DFT results

Formula, Symmetry, System, observed, Functional, Result
In4PAs3, Pmn21, "(010) surface, 17.1 Å film", -, HSE06, specific surface energy 0.53 J m-2
monoclinic Zr6NbMoC8, "C2/m, no. 12", -, -, r²SCAN-L, D(E) averaged from about 0.4 eV below to about 0.4 eV above E_F 0.254 states/eV per atom
tetragonal Nb4N3, -, "Cr substituting for Nb (Cr_Nb) (5-fold site), 1 in 20", -, HSE06, D(E) averaged from about 0.4 eV below to about 0.4 eV above E_F 0.294 states/eV per atom; spin polarisation near the Fermi level -3.47 %; net spin magnetisation per cell 2.358 μ_B; highest spin magnetic moment among all atomic sites 2.695 μ_B
monoclinic Pb2Ti4O9F2, "C2/m, no. 12", "neutral vacant O site (Va_O) (site 3 of 5), 34-atom cell", "undoped Pb2Ti4O9F2 (C2/m): optical gap 3.0 eV (at an unstated temperature, by diffuse reflectance spectroscopy)", HSE06, calculated largest gap near E_F 3.079 eV; calculated energy gap between occupied and unoccupied states 0.378 eV